DFT results

| formula | space group | system | measured | theory | result |
|---|---|---|---|---|---|
| HfMo2O8 | P-31c | - | - | r2SCAN+U | K0 21 GPa |
| Ga3AlN4 | Cmc21, no. 36 | - | - | r2SCAN+rVV10 | V/N 11.1 Å³ per atom |
| La16Au24Al7At | Cm, no. 8 | - | - | r²SCAN | heat of formation -0.86 eV per atom |
| Sc2TaS6(11-26) surface | R-3, no. 148 | - | - | vdW-DF-cx | work function 6.34 eV |
| Na6HgTe3 | I4/mmm | - | - | DD-r2SCANH with spin-orbit coupling | theoretical band gap 2.11 eV |
| iron(III) arsenate | C2221, no. 20 | - | FeAsO4 (monoclinic, P21/c): density = 4.32 g/cm³ (single crystal, specific gravity) | r²SCAN | D_calc 3.33 g cm⁻³; cohesive energy (E_coh) 4.58 eV per atom |
| MgZrN2 | R-3m | - | - | RPA on RPBE's orbitals, for r2SCAN's lowest face | RPA surface energy 1.39 J/m^2 |
| Y6ZrN6F2 | R-3m | - | - | r²SCAN | D_calc 5.88 g cm⁻³; formation energy ΔEcp relative to the most competing phases 25 meV/atom; cohesive energy (E_coh) 6.41 eV per atom; Fermi-level density of states 0.18 per eV per atom |
| Li2La8Si6O24(O2) | P3, no. 143 | - | - | r²SCAN | V/N 13.7 Å³ per atom |
| Ag3SbSe4(001) surface | I-42m, no. 121 | - | - | r2SCAN+rVV10 | γ_surf 0.31 J/m^2 |
| Ir3PtP2 | I41md | - | - | GGA-PBEsol | shear modulus G 99 GPa; Young's modulus of elasticity 268 GPa |
| beryllium aluminium oxide | Imma, no. 74 | - | BeAl2O4 (Pnma): band gap = 9.0 eV (single crystal, 300 K, estimate from VUV reflection and luminescence excitation spectra) | QSGW | theoretical band gap 9.68 eV |
| ThRu2P2 | P3221, no. 154 | - | - | HSE | theoretical band gap 0.54 eV |
| Mo4SiB2 | Cmmm, no. 65 | - | - | r²SCAN | shear modulus G 112 GPa; Young's modulus of elasticity 298 GPa |
| Be5TiN4 | R3m | - | - | r²SCAN | total magnetic moment per atom 0.00 μB/atom |
| ScTi2N | Cmmm | dilute Cu solute | - | r²SCAN | enthalpy of solution of Cu 1.44 eV; ΔH_sol(Cu) at saturation 2.01 eV; ΔV_rel(Cu) 11.8 Å^3; enthalpy of solution at saturation relative to that from the pure element 0.57 eV |
| Li6Ca2Ir6As7 | P-6, no. 174 | - | - | r2SCAN+rVV10 | heat of formation -0.62 eV per atom |
| Ga3Mo2S7 | P-6, no. 174 | - | - | r²SCAN | theoretical band gap 1.61 eV |
| Ra4Sr3O2(O2)5 | C2/c | - | - | HSE | theoretical direct gap Eg^dir 3.88 eV; theoretical Eg (with SOC) 3.51 eV; D_calc 6.81 g cm⁻³; formation energy ΔEcp relative to the most competing phases 78 meV/atom |
| BaLaCuTiO6 | P4/mmm | - | - | r2SCAN+U | V/N 12.2 Å³ per atom |
| Ti2Ru4SnSi(102) surface | I41/amd, no. 141 | - | - | r2SCAN+rVV10 | γ_surf 2.69 J/m^2 |
| Co2Fe2O3N | Cmm2 | - | - | r²SCAN | D_calc 5.31 g cm⁻³; formation energy ΔEcp relative to the most competing phases 140 meV/atom; cohesive energy (E_coh) 4.93 eV per atom |
| Ti2CSb | R-3m, no. 166 | - | - | r²SCAN | V/N 15.2 Å³ per atom |
| CrSnO4F2 | C2/m, no. 12 | - | - | r2SCAN+rVV10 | D_calc 4.19 g cm⁻³; formation energy ΔEcp relative to the most competing phases 72 meV/atom; cohesive energy (E_coh) 4.51 eV per atom |